DFT results

DFT-LDA predicts that HfVSe4 [Pc] (biaxially strained by +1.5% in the (001) plane) has a magnetic moment per atom of 0.17 μB per atom. SCAN gives a two-dimensional (2D) nanosheet of MnNi2Cl6 a magnetic moment per atom of 1.00 μB per atom. DFT-LDA predicts that VBiAl2O6 [R3] has a magnetic moment per atom of 0.20 μB per atom. GGA-PBEsol predicts that FeRhNiAl [Pmmm] (at the lattice parameters of FeRhPtAl) has a magnetic moment per atom of 0.96 μB per atom. r²SCAN predicts that Ru2FeV [Fm-3m] has a magnetic moment per atom of 1.17 μB per atom. GGA-PBE gives CdCuGe2O6 [R3] a magnetic moment per atom of 0.10 μB per atom. vdW-DF-cx predicts that Ti2VSnSe8 [P-3m1] has a magnetic moment per atom of 0.09 μB per atom. RPBE gives HfFe2 [Fd-3m] a magnetic moment per atom of 1.05 μB per atom. Measurements on it find a net moment of 1.12 μB/atom (at 4.2 K). GGA-PBE gives TiRuO4 [Cmmm] a magnetic moment per atom of 0.22 μB per atom. GGA-PBEsol predicts that KCrSe2 [R3m] (on the lattice of KTiSe2) has a magnetic moment per atom of 0.75 μB per atom. Experiment gives unstrained KCrSe2 (R-3m) a saturation moment per atom of 0.6825 μB (in a saturating field, 2 K, vibrating-sample magnetometry). GGA-PBEsol gives PbVO3 [P4mm] (ε_biax = +1.6% in the (110) plane, all other strains zero) a magnetic moment per atom of 0.20 μB per atom. GGA-PBEsol gives Co3Cu3Sn2 [R3m] a magnetic moment per atom of 0.32 μB per atom. GGA-PBEsol gives Hf2TiVO8 [P2] a magnetic moment per atom of 0.08 μB per atom. r²SCAN predicts that LaVZn2 [P4/mmm] (on the lattice of LaMnZn2) has a magnetic moment per atom of 0.63 μB per atom. DFT-LDA gives cubic CaRuO3 [Pm-3m] (on the lattice of SrRuO3) (remark: doubtful) a magnetic moment per atom of 0.25 μB per atom. GGA-PBEsol gives Nb3VO8 [Cmmm] (under uniaxial strain of -1% in the [010] direction) (remark: not the ground state) a magnetic moment per atom of 0.26 μB per atom.